First-principles data

r2SCAN run on hexagonal Ca3Ta2O3S4 (space group P63, #173) finished: volume per atom = 18.6 Å³ per atom
PBEsol run on tetragonal LaIrC2 (space group P41, #76) finished: volume per atom = 14.9 Å³ per atom
MS-PBEl run on orthorhombic Hf2B3 (space group Cmcm, #63) finished: volume per atom = 11.0 Å³ per atom
r2SCAN run on orthorhombic Sr6ZnGa (space group Cmmm, #65) finished: volume per atom = 41.8 Å³ per atom
PBEsol run on TaNbFe4Pt2 (space group P4/mmm), no spin finished: volume per atom = 12.9 Å³ per atom
r2SCAN run on AgBSe2 (space group I-42d) finished: volume per atom = 19.1 Å³ per atom
PBEsol run on orthorhombic CaAuAl (space group Pnma, #62) finished: volume per atom = 20.8 Å³ per atom
PBEsol run on tetragonal Ba4PbBr10 (space group I4/m, #87) finished: volume per atom = 35.9 Å³ per atom
CHGNet 0.3.0 (machine-learned potential) run on monoclinic La3B2C2N2 (space group C2/m, #12), ε_biax = +1% in the (100) plane finished: volume per atom = 16.3 Å³ per atom
mBEEF run on ScIr2Cd (space group Fm-3m) finished: volume per atom = 16.3 Å³ per atom
PET-OMat-S (machine-learned potential) run on zinc blende MgSe (space group F-43m, #216), ε_biax = -3% in the (001) plane finished: volume per atom = 26.4 Å³ per atom
PBEsol run on CsAgAu2Se2 (space group C2/m), -0.8% biaxial strain in the (001) plane finished: volume per atom = 30.7 Å³ per atom
r2SCAN+SOC run on rhombohedral Ti3Cu2AgS8 (space group R-3m, #166) finished: volume per atom = 18.3 Å³ per atom
r2SCAN run on Ni5CuSb2 (space group R-3m), R-3m order with 50% unlike pairs finished: volume per atom = 13.4 Å³ per atom
r2SCAN run on trigonal Y3PtCd2 (space group P-3m1, #164) finished: volume per atom = 24.0 Å³ per atom
PBEsol run on tetragonal Lu5CSe4 (space group I4/m, #87) finished: volume per atom = 20.2 Å³ per atom
PET-MAD-S 1.6 (machine-learned potential) run on bcc Mo, -1.2% strain applied along the [001] axis finished: volume per atom = 15.7 Å³ per atom; vs observed: unstrained Mo (Im-3m): volume 15.58 Å³/atom (diffraction)
HSE06+D3 run on monoclinic C2H4N2Se2 (space group P21/c, #14), under 1 GPa pressure finished: volume per atom = 12.7 Å³ per atom
HSE06 run on Sr2Pd2TeSeO12 (space group C2) finished: volume per atom = 13.5 Å³ per atom
MACE-MPA-0 (machine-learned potential) run on Mo2AlC MAX phase finished: volume per atom = 13.3 Å³ per atom
SevenNet-l3i5 (machine-learned potential) run on rhombohedral Sr2PtNiO6 (space group R-3, #148), ε_biax = -0.5% in the (11-20) plane finished: volume per atom = 12.7 Å³ per atom
Stillinger-Weber (force field) run on orthorhombic CdHg3STe3 (space group Pmm2, #25) finished: volume per atom = 31.3 Å³ per atom
PET-OMat-S (machine-learned potential) run on tetragonal Ta2Mn (space group I4/mmm, #139) finished: volume per atom = 15.7 Å³ per atom
HSE06 run on orthorhombic HfZr2Ru4Ge2Si2 (space group Immm, #71) finished: volume per atom = 15.8 Å³ per atom
OFR2 run on monoclinic PdSi2 (space group C2/m, #12) finished: volume per atom = 15.5 Å³ per atom
optB88-vdW run on ε-O (space group C2/m), at 6 GPa finished: volume per atom = 9.6 Å³ per atom
r2SCAN run on orthorhombic TaNi (space group Pnma, #62) finished: volume per atom = 14.3 Å³ per atom
PBEsol+U run on LiLu2FeO6 (space group R-3), spins parallel finished: volume per atom = 10.1 Å³ per atom
CHGNet 0.3.0 (machine-learned potential) run on cubic MgZnCo4S8 (space group F-43m, #216), ε_biax = -3% in the (111) plane finished: volume per atom = 15.9 Å³ per atom
PET-OMat-S (machine-learned potential) run on tetragonal Ba2BiVN4 (space group P4mm, #99), under 8 GPa pressure finished: volume per atom = 17.1 Å³ per atom
HSE06 run on trigonal Ta2TiSi3C6 (space group P3m1, #156), ε_biax = +2% in the (11-20) plane finished: volume per atom = 12.3 Å³ per atom
HSE06+D3 run on monoclinic C2H3AuClN (space group P21/m, #11), under 0.5 GPa pressure finished: volume per atom = 14.2 Å³ per atom